Task: estimate the r²SCAN+rVV10 result for PbO (lead(II) oxide) in #113.
Answer: volume 18.7 Å³/atom
In experiments on PbO (P4/nmm), the volume is 19.64 Å³/atom (2 K, diffraction).

Task: estimate the HSE result for BeO (beryllium oxide) in #36.
Answer: calculated band gap 9.01 eV
Experimentally, BeO (P63mc) has a band gap of 10.6 eV.

Q: What does r²SCAN give for CoRuAs4 in C2/m?
A: The density is 7.90 g/cm³, the energy above competing phases is 18 meV/atom, the cohesive energy is 4.10 eV/atom and the states at Fermi level is 0.044 per eV per atom.

Task: estimate the rev-vdW-DF2 result for PbLuCuS3 in #63.
Answer: volume 20.8 Å³/atom